Pb2CGe (P-4m2) was studied in PBE, where its atomic volume equals 26.1 Å³ per atom.

Within PBE, CrMoN<sub>2</sub> (P-3m1) (remark: doubtful) is found to have an atomic volume of 9.1 Å³ per atom.

WReS2Se2 (P3m1) was studied in PBE+D3(BJ), where its atomic volume equals 18.2 Å³ per atom.

Rh4CoPb2P (Pbam) was studied in PBE, where its atomic volume equals 16.4 Å³ per atom.

Within SevenNet-0 (machine-learned potential), Sr<sub>2</sub>HfTiO<sub>6</sub> (P4/mmm) (-1% axial strain in the [100] direction) is found to have an atomic volume of 13.2 Å³ per atom.

In<sub>5</sub>P<sub>4</sub>Sb (R3m) (biaxial ε<sub>∥</sub> = -2%, (11-20) plane) was studied in GFN1-xTB (tight binding), where its atomic volume equals 27.1 Å³ per atom.

Within PBEsol, MnPtPd<sub>2</sub>Ni<sub>4</sub> (P4mm) is found to have an atomic volume of 12.4 Å³ per atom.

When unstrained CuGaO2 (R-3m) is measured, the volume is 11.32 Å³/atom (diffraction). 2H-copper gallium oxide (biaxial ε<sub>∥</sub> = +1%, (0001) plane) was studied in PET-OMAD-S+D3(BJ) (machine-learned potential), where its atomic volume equals 10.9 Å³ per atom.

Hf<sub>3</sub>ZrO<sub>8</sub> (P-4m2) (biaxial ε<sub>∥</sub> = +1.5%, (100) plane) was studied in PET-OMat-S (machine-learned potential), where its atomic volume equals 11.5 Å³ per atom.

Experiment gives GeBr4 (P21/c) a volume of 34.68 Å³/atom (93 K, diffraction). Within LDA, germanium(IV) bromide (P-43m) is found to have an atomic volume of 31.5 Å³ per atom.

barium iron tantalate (P4/mmm) (under 12 GPa pressure) was studied in PET-OMat-S (machine-learned potential), where its atomic volume equals 12.9 Å³ per atom.

Experiment gives Sn (Fd-3m) a volume of 34.19 Å³/atom (diffraction). Within PET-OMat-S (machine-learned potential), alpha-tin is found to have an atomic volume of 36.8 Å³ per atom.

LaSnAlTiO<sub>6</sub> (F-43m) (-3.6% axial strain in the [001] direction) was studied in PET-OMAD-S (machine-learned potential), where its atomic volume equals 11.2 Å³ per atom.

Within r2SCAN, InGa3Sb4 (P3m1) (+3% biaxial strain in the (0001) plane) is found to have an atomic volume of 31.9 Å³ per atom.

Within MACE-MPA-0 (machine-learned potential), K<sub>2</sub>CuMnF<sub>6</sub> (Fm-3m) is found to have an atomic volume of 14.8 Å³ per atom.

Within PBE, GeSiO<sub>4</sub> (I-4) is found to have an atomic volume of 15.9 Å³ per atom.

Within PBE+U, Fe<sub>2</sub>MoO<sub>6</sub> (P4<sub>2</sub>/mnm) is found to have an atomic volume of 11.0 Å³ per atom.

SnSeTe (P-6m2) was studied in PBE+D3(BJ), where its atomic volume equals 27.3 Å³ per atom.

In the lab, ZrN (Fm-3m) shows a volume of 11.99 Å³/atom (diffraction). cubic zirconium mononitride was studied in PBE, where its atomic volume equals 12.2 Å³ per atom.

Within PBEsol, InGa<sub>3</sub>O<sub>6</sub> (R3) (biaxial ε<sub>∥</sub> = +1%, (0001) plane) is found to have an atomic volume of 10.6 Å³ per atom.

Within PBE+U, CrAsO4 (Pnma) is found to have an atomic volume of 11.9 Å³ per atom.

AlB<sub>5</sub>N<sub>6</sub> (Amm2) was studied in PBE+D3(BJ), where its atomic volume equals 9.8 Å³ per atom.

Within PBEsol, HfTi3NbN5 (I4mm) is found to have an atomic volume of 10.0 Å³ per atom.

PtAu (P4/mmm) (biaxial ε<sub>∥</sub> = +1%, (110) plane) was studied in PET-OMAD-S (machine-learned potential), where its atomic volume equals 15.9 Å³ per atom.

W<sub>4</sub>CoNi (R-3m) was studied in PET-OMat-S (machine-learned potential), where its atomic volume equals 15.9 Å³ per atom.

HgTiNSb (P3m1) was studied in CHGNet 0.3.0 (machine-learned potential), where its atomic volume equals 24.1 Å³ per atom.

Within PBEsol, Ca<sub>3</sub>Cu<sub>2</sub>FeO<sub>6</sub> (P4/mmm) (biaxial ε<sub>∥</sub> = +1%, (001) plane) is found to have an atomic volume of 11.8 Å³ per atom.

Sn<sub>3</sub>Si<sub>7</sub> (I-4m2) (+1.5% axial strain in the [001] direction) was studied in GFN1-xTB (tight binding), where its atomic volume equals 25.0 Å³ per atom.

Within PET-OMat-S (machine-learned potential), GaSiN2 (P63/mmc) is found to have an atomic volume of 11.7 Å³ per atom.

MgZnO<sub>2</sub> (R-3m) (biaxial ε<sub>∥</sub> = -1.5%, (0001) plane) was studied in rigid-ion Morse (force field), where its atomic volume equals 9.1 Å³ per atom.

W<sub>2</sub>SeTe<sub>3</sub> (P3m1) (-2.4% axial strain in the [11-20] direction) was studied in rev-vdW-DF2, where its atomic volume equals 23.9 Å³ per atom.

Within PBE, C15 CaPd2 (Fd-3m) (at 3 GPa) is found to have an atomic volume of 18.8 Å³ per atom.